## ordered Cd0.5Zn0.5Te [P-4m2, tetragonal]
SCAN results
V/N: 31.4 Å³/atom

## SiGe7 [P-43m]
DFT-r2SCAN results
V/N: 22.5 Å³/atom

## VMn2AlO6 [R3, rhombohedral]
MACE-MPA-0 (machine-learned potential) results
remark: not the ground state
V/N: 10.5 Å³/atom

## thortveitite-type yttrium pyrosilicate
DFT-PBE results
length of lattice vector a: 6.918 Å
cell parameter along the b axis: 9.058 Å
unit-cell parameter c: 4.791 Å
mass density: 3.913 g/cm³
avg. NN distance r_NN: 1.762 Å
conventional-cell β: 102.0 °
expt.: a = 6.875, b = 8.97, c = 4.721 Å (powder diffraction, on the paper's own axes), density = 4.05 g/cm³ (keiviite, monoclinic, thortveitite group)

## Ge3C [P3m1, trigonal]
r2SCAN+rVV10 results
calculated VBM–CBM gap: 0.00 eV

## RbLiTa2O6 [P4/mmm, tetragonal]
DFT-PBEsol results
V/N: 12.6 Å³/atom

## SnGeSiN4 [Cm], +1% biaxial strain in the (001) plane
PET-OMat-S+D3(BJ) (machine-learned potential) results
V/N: 10.7 Å³/atom

## CoPtNi2 [R3m, rhombohedral]
DFT-PBE results
density of states within about 0.2 eV of the Fermi energy: 1.299 states/eV per atom
Fermi-surface average of v_F: 2.894 10⁵ m/s
spin polarization near E_F: -72.91 %
highest spin magnetic moment among all atomic sites: 1.829 μB
Drude plasma energy ħω_p averaged over directions: 6.150 eV
basal-plane Drude plasma energy ħω_p: 6.636 eV

## ThCr2Si2-type PrCo2Si2, +1.6% (001) biaxial strain
DFT-PBE results
remark: doubtful: the cells may be in different spin or electronic states, so their differences needn't come from the stated change
magnetic moment per atom: 0.34 μB per atom

## WMoSe4 [P-3m1]
AM05 results
calculated smallest direct gap: 1.270 eV
expt.: WMoSe4 (alloy, P63/mmc): smallest direct gap = 1.6 eV (80 K, reflectance)

## CuCo2MnGe2 [P-3m1]
PET-OMat-S (machine-learned potential) results
VRH shear modulus G: 40.53 GPa
modulus of elasticity (Hill average): 111.4 GPa
elastic constant C11: 262.2 GPa
elastic constant C12: 137.5 GPa
elastic constant C13: 85.81 GPa
elastic constant C33: 212.1 GPa

## ordered Hf0.25Ti0.75Si [P2_1/m, monoclinic]
DFT-r2SCAN results
V/N: 15.3 Å³/atom

## fcc copper
DFT-PBEsol results
incompressibility: 169 GPa
expt.: bulk modulus = 142 GPa (isothermal)

## Ge2BiSb3S8 [C222, orthorhombic]
DFT-r2SCAN results
V/N: 23.4 Å³/atom

## Mo2GaC MAX phase, -1.2% (11-20) biaxial strain
DFT-PBEsol results
V/N: 12.9 Å³/atom

## ordered Mg0.5Zn0.5O [P3m1, trigonal], -2% (0001) biaxial strain
HSE06@PBE results
calculated smallest direct gap: 3.486 eV
expt.: Mg0.5Zn0.5O (alloy, P63mc): band gap = 4.5 eV (film)

## boron nitride, ultrathin sheet, uniaxial Δa/a_0 = +2.4%, with a the shortest lattice vector
non-SCC DFTB+LJ (tight binding) results
lowest zone-center optical phonon frequency (negative if imaginary): 709.0 cm-1

## CoC2N2S2, ultrathin sheet, in-plane uniaxial ε = +6%, ⊥ shortest lattice translation
DFT-PBE results
lowest zone-center optical phonon frequency (negative if imaginary): 61.45 cm-1

## Ga5AlSb6 [P3m1, trigonal], +1.5% biaxial strain parallel to (11-20), zero out-of-plane strain
DFT-r2SCAN results
avg. NN distance r_NN: 2.680 Å
shortest Ga nearest-neighbour distance: 2.679 Å
maximum first-shell bond length around gallium: 2.695 Å

## Co3Pd [P-3m1, trigonal]
DFT (LDA) results
density of states within about 0.4 eV of the Fermi energy: 1.134 states/eV per atom
spin polarization near E_F: -47.27 %
highest spin magnetic moment among all atomic sites: 1.899 μB

## GeSi5C6 [P3m1, trigonal]
GW (G0W0 from PBEsol) results
calculated smallest direct gap: 4.008 eV

## potassium lanthanum fluoride [P-6m2, hexagonal]
DFT-HSE06 results
calculated VBM–CBM gap: 7.87 eV

## NaTe2O6 [Fd-3m, cubic]
DFT-PBE results
lowest zone-center optical phonon frequency (negative if imaginary): -84.96 cm-1

## ordered MgS0.5Te0.5 [Cm, monoclinic]
DFT-PBE results
V/N: 28.2 Å³/atom